Computed values

At the HSE06@PBE level, the (010) surface plane of monoclinic KO<sub>3</sub>Cl (8.4 Å film) shows an electron affinity of 0.97 eV. At the r2SCAN meta-GGA level, a (11-20) surface slab of InN (about 7 Å thick) shows an electron affinity of 4.77 eV. According to HSE06@PBE, the (10-10) surface plane of CdS (space group P6<sub>3</sub>/mmc) (13.2 Å film) has an electron affinity of 5.04 eV. In the lab, CdS (P63mc) shows an electron affinity of 4.8 eV (single crystal, photoemission). At the PBE+D3(BJ) level, a sheet of Sb2SSeI2 (space group Pmc21) (1 layer) shows an electron affinity of 4.35 eV. At the GGA-PBE level, the (11-20) surface plane of ScGaO<sub>3</sub> (space group R-3) (5.2 Å film) shows an electron affinity of 3.72 eV. According to HSE06 hybrid DFT, the (110) surface plane of chalcopyrite CuInS<sub>2</sub> (7.8 Å film) has an electron affinity of 4.04 eV. In the lab, CuInS2 (chalcopyrite, I-42d) shows an electron affinity of 4.04 eV. At the HSE06@PBE level, the (001) surface plane of orthorhombic BaCl<sub>2</sub> (14.0 Å film) shows an electron affinity of 1.17 eV. According to GGA-PBEsol, the (111) surface of cubic SrF2 (space group Fm-3m) (10.0 Å film) has an electron affinity of 1.27 eV.